{"compound": "Pd7Pt6Cu19", "space_group": "Fm-3m", "method": "r2SCAN", "shear modulus of elasticity [GPa]": 48.7, "tensile modulus [GPa]": 135}
{"compound": "LaMnHfO5", "space_group": "No. 55", "method": "r2SCAN+U", "atomic volume [Å³ per atom]": 13.4}
{"compound": "MnTi2F9", "space_group": "No. 164", "method": "r2SCAN", "remark": "the magnetic order is undecided", "net spin moment [Bohr magnetons per atom]": 0.50}
{"compound": "CoGa2VTe6", "space_group": "Pc", "method": "r2SCAN+rVV10", "calculated density [g/cm³]": 6.28, "decomposition energy ΔEd (compound minus competing phases) [meV per atom]": 75, "cohesion energy [eV/atom]": 3.41, "density of states at the Fermi level [per eV per atom]": 0.23}
{"compound": "Bi2FeO5", "space_group": "No. 58", "method": "r2SCAN+U+rVV10", "calculated density [g/cm³]": 8.40, "decomposition energy ΔEd (compound minus competing phases) [meV per atom]": 16}
{"compound": "ZnNiSb2O5", "space_group": "P1", "method": "r2SCAN+U+rVV10", "energetic preference for ferromagnetism over the lowest-lying alternative ordering [meV per magnetic atom]": -4.7}
{"compound": "LaN", "space_group": "No. 194", "method": "r2SCAN", "atomic volume [Å³ per atom]": 17.9, "lab value": "LaN (Fm-3m): volume = 18.62 Å³/atom (diffraction)"}
{"compound": "Sr3V4O12", "space_group": "No. 229", "method": "r2SCAN", "net spin moment [Bohr magnetons per atom]": 0.00}
{"compound": "CoPdGe", "space_group": "Cmcm", "method": "r2SCAN", "atomic volume [Å³ per atom]": 13.7}
{"compound": "BaAuGaSe3", "space_group": "P4/nmm", "method": "r2SCAN", "formation enthalpy [eV/atom]": -0.98}
{"compound": "Ag2MgSnSe4", "space_group": "No. 121", "method": "HSE06", "computed band gap [eV]": 1.02}
{"compound": "columbite-type SnO2", "method": "r2SCAN+rVV10", "atomic volume [Å³ per atom]": 11.8, "lab value": "SnO2 (P42/mnm): volume = 11.91 Å³/atom (diffraction)"}
{"compound": "Li(CF4)3(PF6)", "space_group": "No. 2", "method": "r2SCAN+rVV10", "decomposition energy ΔEd (compound minus competing phases) [meV per atom]": 32}
{"compound": "Co2Zr2TaN5", "space_group": "No. 8", "method": "r2SCAN", "calculated density [g/cm³]": 8.28, "cohesion energy [eV/atom]": 6.37}
{"compound": "TiRu2P3", "space_group": "No. 166", "method": "r2SCAN+rVV10", "calculated density [g/cm³]": 6.50, "decomposition energy ΔEd (compound minus competing phases) [meV per atom]": 305, "cohesion energy [eV/atom]": 5.43, "density of states at the Fermi level [per eV per atom]": 0.77}
{"compound": "Ta2S5", "space_group": "No. 12", "method": "r2SCAN+rVV10", "formation enthalpy [eV/atom]": -1.05}
{"compound": "2H delafossite AgAlO2", "method": "G0W0 with the Bethe-Salpeter equation (from r2SCAN)", "lowest direct exciton energy (G0W0+BSE) [eV]": 3.67, "computed Eb of the optical-gap exciton [eV]": 0.42}
{"compound": "Ga2V3S6(0001)", "space_group": "No. 164", "method": "r2SCAN", "E_surf [J/m²]": 0.03}
{"compound": "GaAl3O6", "space_group": "No. 155", "method": "r2SCAN", "calculated density [g/cm³]": 4.67, "decomposition energy ΔEd (compound minus competing phases) [meV per atom]": 12, "cohesion energy [eV/atom]": 6.06}
{"compound": "TlMg2OsO6", "space_group": "No. 2", "method": "HSE06", "computed band gap [eV]": 1.31}
{"compound": "Ti3Mn3Si2As", "space_group": "P-62m", "method": "r2SCAN", "shear modulus of elasticity [GPa]": 88, "tensile modulus [GPa]": 213}
{"compound": "NbV5Au2(210)", "space_group": "No. 115", "method": "r2SCAN", "E_surf [J/m²]": 2.34}
{"compound": "LiBe4P3", "space_group": "No. 107", "method": "r2SCAN", "bulk elastic modulus [GPa]": 55}
{"compound": "Mn2Fe2AlB4(071)", "space_group": "No. 71", "method": "PBEsol", "E_surf [J/m²]": 2.70}
{"compound": "CaB2O4(100)", "space_group": "No. 4", "system": "another termination", "method": "r2SCAN", "E_surf [J/m²]": 0.85}
{"compound": "LiScGeS4", "space_group": "No. 62", "method": "HSE06", "computed band gap [eV]": 2.32}
{"compound": "Ba3Ni2O5", "space_group": "P4/nmm", "method": "r2SCAN+U", "calculated density [g/cm³]": 6.27, "decomposition energy ΔEd (compound minus competing phases) [meV per atom]": 11}
{"compound": "Y5B2", "space_group": "No. 65", "method": "r2SCAN", "remark": "the magnetic order is undecided", "maximum on-site magnetic moment [Bohr magnetons]": 0.06, "saturation magnetic polarisation Js [T]": 0.04, "modulus of the electron spin polarization P(EF) [%]": 4}
{"compound": "BaFe2GeSe6", "space_group": "No. 2", "method": "r2SCAN", "maximum on-site magnetic moment [Bohr magnetons]": 3.42, "saturation magnetic polarisation Js [T]": 0.00, "modulus of the electron spin polarization P(EF) [%]": 0.00, "energetic preference for ferromagnetism over the lowest-lying alternative ordering [meV per magnetic atom]": -438}
{"compound": "In2Mo3N6", "space_group": "No. 193", "system": "nonmagnetic calculation", "method": "r2SCAN", "calculated density [g/cm³]": 7.95, "cohesion energy [eV/atom]": 4.86, "density of states at the Fermi level [per eV per atom]": 0.03}
{"compound": "In2S3", "space_group": "R3m", "method": "r2SCAN+rVV10", "atomic volume [Å³ per atom]": 23.9, "lab value": "In2S3 (R-3c): volume = 21.83 Å³/atom (diffraction)"}
{"compound": "YGe3N5", "space_group": "No. 4", "method": "r2SCAN", "computed band gap [eV]": 2.30}